First-principles data

We ran PET-OMAD-S (machine-learned potential) on Ti2W2CN (space group Imm2) and found that its isotropic shear modulus μ (Hill approximation) is 94.56 GPa, its Young's modulus (Voigt–Reuss–Hill average) is 248.1 GPa, its highest phonon frequency at q = 0 for the cell used in the calculation is 718.0 cm^-1, its Poisson's ratio (Voigt–Reuss–Hill average) is 0.312, its longitudinal wave velocity of the polycrystalline aggregate is 5.575 km/s and its speed of sound (shear waves, polycrystal) is 2.916 km/s.
We ran HSE06@PBE on a 2D sheet of platinic oxide (bilayer, parallel stacking, O over O) and found that its valence band maximum below the vacuum level is 8.1 eV.
When a 2D sheet of tungsten(IV) selenide (bilayer, one layer rotated by 180°, Se directly above W) is calculated with rev-vdW-DF2, the binding energy per unit area between the two layers is 0.344 J/m^2.
We ran DFT-PBEsol on HfTiH4 (space group P4/nmm) (superlattice, 2/2 stacking) and found that its calculated density is 8.254 g/cm^3, its average nearest-neighbor distance ⟨d_NN⟩ is 1.951 Å, its cell length a is 3.301 Å, its length of lattice vector c is 8.507 Å, its average distance from Ti to its 8 nearest neighbors is 1.924 Å and its average distance from Hf to its 8 nearest neighbors is 2.005 Å.
We ran Stillinger-Weber (force field) on CdZnSeTe (space group R3m) and found that its average volume per atom is 28 Å³ per atom.
When a 2D sheet of AsSbSe2Te is calculated with PBE+D3 (remark: doubtful), the valence band maximum below the vacuum level is 5.3 eV.
We ran DFT-PBE on PdNiGeSi (space group Pm) (remark: doubtful: it includes the strain energy of another functional's geometry) and found that its E_form is -0.4 eV atom⁻¹.
We ran vdW-DF-C09 on a sheet of CrPCl (two layers, parallel, P over Cl) (remark: doubtful) and found that its vacuum work function is 6.3 eV.
When a 2D sheet of stannic sulfide (bilayer, parallel stacking, S over Sn) is calculated with DFT-HSE06, the calculated E_g^dir is 2.427 eV.
When GaAlAs2 (space group Cm) is calculated with DFT-PBEsol, the cell length a is 13.30 Å, the b-axis length is 4.013 Å, the length of lattice vector c is 6.944 Å, the calculated density is 4.487 g/cm^3, the average nearest-neighbor distance ⟨d_NN⟩ is 2.455 Å and the lattice parameter β (conventional cell) is 100.1 deg.
When Cd4TeSSe2 (space group P3m1) (superlattice, 2/2 stacking) is calculated with MACE-MPA-0 (machine-learned potential), the average volume per atom is 31 Å³ per atom.
When MnFeS2O8 (space group Amm2) (superlattice, 2/2 stacking) is calculated with PBE+U, the average volume per atom is 12 Å³ per atom.
We ran DFT-PBEsol on rhodium monosilicide (space group Pnma) and found that its average volume per atom is 13 Å³ per atom. Experiment gives RhSi (P21/c) a volume of 13.04 Å³/atom (diffraction).
We ran MS2 on indium metal (space group P6_3/mmc) and found that its density of states N(E) averaged over approximately E_F ± 0.4 eV is 0.468 states/eV per atom.
When a 2D sheet of In2SeS is calculated with r2SCAN+D3(BJ) (remark: doubtful), the valence band maximum below the vacuum level is 6.3 eV.
When a 2D sheet of tantalum disulphide (bilayer, parallel stacking, S over S) is calculated with DFT (LDA), the vacuum work function is 5.3 eV.
When PtNiCu (space group P3m1) is calculated with DFT-PBEsol, the calculated density is 13.99 g/cm^3, the average nearest-neighbor distance ⟨d_NN⟩ is 2.513 Å, the cell length a is 2.643 Å, the length of lattice vector c is 6.225 Å and the average distance from Pt to its 12 nearest neighbors is 2.638 Å.
We ran DFT-PBEsol on Cu2ScGaO4 (space group P-3m1) (superlattice, 1/1 stacking) and found that its mean high-frequency relative permittivity is 6.064 and its long-wavelength index of refraction (isotropic average) is 2.463.
When a 2D sheet of Sb2Se2Te is calculated with DFT (LDA) (remark: doubtful), the valence band maximum below the vacuum level is 5.1 eV.
When HfZrTi2Ge4 (space group Pmm2) (superlattice, 2/2 stacking) is calculated with PET-MAD-S 1.6 (machine-learned potential), the average volume per atom is 17 Å³ per atom.
When a sheet of WS2 (two layers, parallel, S over S) is calculated with DFT (LDA), the calculated E_g^dir is 1.976 eV.
We ran DFT-PBEsol on Ni2MnFe (space group P-6m2) (superlattice, 2/2 stacking) and found that its E_form is 0.0 eV atom⁻¹.
When ScNbRuFe (space group P4mm) is calculated with SevenNet-l3i5 (machine-learned potential), the B_0 is 149 GPa.
We ran PET-OMAD-S (machine-learned potential) on InGaSeS (space group P2_1) (superlattice, 2/2 stacking) and found that its isotropic shear modulus μ (Hill approximation) is 19.88 GPa, its Young's modulus (Voigt–Reuss–Hill average) is 48.80 GPa, its Poisson's ratio (Voigt–Reuss–Hill average) is 0.228, its longitudinal wave velocity of the polycrystalline aggregate is 3.224 km/s, its speed of sound (shear waves, polycrystal) is 1.915 km/s and its θ_D from elastic constants is 223.2 K.
We ran DFT-r2SCAN on Sr4As2O (space group I4/mmm) and found that its E_form is -1.9 eV atom⁻¹.
We ran PW91 on IrPt (space group R-3m) (superlattice, 1/1 stacking) and found that its average volume per atom is 15 Å³ per atom.
We ran PBE+D3(BJ) on a 2D sheet of VSSe (bilayer, parallel stacking, Se over Se) and found that its net magnetic moment μ is 0.2 Bohr magnetons per atom.
When a 2D sheet of gallium monotelluride is calculated with HSE06@PBE, the electron affinity is 3.5 eV.
We ran DFT (LDA) on a 2D sheet of GeBiSbSe4 (untwisted bilayer, Se over a subsurface Se site of the other layer) and found that its density of states N(E) averaged over approximately E_F ± 0.2 eV is 0.115 states/eV per atom.
When CsCl-type rubidium chloride is calculated with DFT (LDA), the B_0 is 27 GPa. As measured, it has a bulk modulus of 19.9 GPa (extrapolated to zero pressure, where this structure is unstable, at 300 K, by x-ray diffraction under compression, on a polycrystal).
We ran DFT (LDA) on NbWRe (space group Cmmm) (superlattice, 1/1 stacking) (remark: doubtful: it includes the strain energy of another functional's geometry) and found that its E_form is 0.0 eV atom⁻¹.
When BaSrO4 (space group Amm2) (superlattice, 1/1 stacking) is calculated with SevenNet-0 (machine-learned potential), the isotropic shear modulus μ (Hill approximation) is 10.74 GPa, the Young's modulus (Voigt–Reuss–Hill average) is 30.05 GPa, the highest phonon frequency at q = 0 for the cell used in the calculation is 822.1 cm^-1, the Poisson's ratio (Voigt–Reuss–Hill average) is 0.398, the longitudinal wave velocity of the polycrystalline aggregate is 3.994 km/s and the speed of sound (shear waves, polycrystal) is 1.642 km/s.